Calculated properties

PET-OMat-S (machine-learned potential) gives AsGaInSb (space group Pmm2) a cell volume per atom of 29.9 Å³/atom.
r2SCAN meta-GGA predicts that F4KNaNi (space group Fmm2) has a unit cell dimension a of 5.572 angstrom, a b-axis length of 5.576 angstrom, a c of 12.40 angstrom, a crystal density of 3.392 g/cc, an average nearest-neighbor distance of 2.106 angstrom and a shortest K–neighbor distance in the first coordination shell of 2.443 angstrom.
r2SCAN meta-GGA predicts that Se4TaV (space group P-6m2) ((0001) in-plane biaxial strain of +1.6%) has an electronic DOS in a window of about ±0.2 eV centered on the Fermi energy of 0.500 states/eV per atom, a spin polarisation in the vicinity of the Fermi level of 20.10 % and a largest local magnetic moment (spin contribution) of 1.199 μ_B.
PET-MAD-S 1.6 (machine-learned potential) gives CGaMg3 (space group Pm-3m) a VRH shear modulus G of 37.91 GPa, a modulus of elasticity (Hill average) of 96.78 GPa, a second-order elastic constant C11 of 133.5 GPa, a second-order elastic constant C12 of 41.44 GPa, a second-order elastic constant C44 of 33.30 GPa and a Poisson's ratio νH in the Hill approximation of 0.276.
rev-vdW-DF2 predicts that S4SnTi (space group P-3m1) (constrained to the HfSnS4 lattice) has a calculated VBM–CBM gap of 0.42 eV.
r2SCAN meta-GGA predicts that C2Sc3Tl2V3 (space group P-4m2) ((110) in-plane biaxial strain of +1%) has an electronic DOS in a window of about ±0.2 eV centered on the Fermi energy of 0.396 states/eV per atom, a spin polarisation in the vicinity of the Fermi level of 37.86 % and a largest local magnetic moment (spin contribution) of 1.943 μ_B.
DFT (PBE) predicts that GeSb4SnTe8 (space group Cm) (-1% [001] uniaxial strain) has a unit cell dimension a of 13.91 angstrom, a b-axis length of 6.157 angstrom, a c of 12.32 angstrom, a crystal density of 5.876 g/cc, an average nearest-neighbor distance of 2.883 angstrom and a shortest Sn–neighbor distance in the first coordination shell of 2.907 angstrom.
DFT (PBEsol) gives AuCs2I6P (space group P4/mmm) a cell volume per atom of 36.5 Å³/atom.
PET-OMAD-S (machine-learned potential) gives Ni3N4 (space group Fd-3m) a softest optical mode frequency at q = 0 (negative if unstable) of 200.0 cm^-1.
DFT (PBEsol) gives Ge3O8Si (space group C2) (-1% [010] uniaxial strain) a hole effective mass (harmonic mean over directions) of 2.707 m_e, a strain energy per atom of 0.291 meV atom⁻¹ and a stress along the uniaxial loading direction (positive for tension) of -0.348 GPa.
DFT (PBE) predicts that Ag4AlO6V (space group F222) (constrained to the Na4AlVO6 lattice) (remark: doubtful: the gap is so narrow that the bands may be crossed or inverted) has a calculated VBM–CBM gap of 0.12 eV.
DFT-LDA predicts that Cs2HfF6 (space group P-3m1) has a cell volume per atom of 17.5 Å³/atom. In the lab, Cs2HfF6 (P-3m1) shows a volume of 19.65 Å³/atom (diffraction).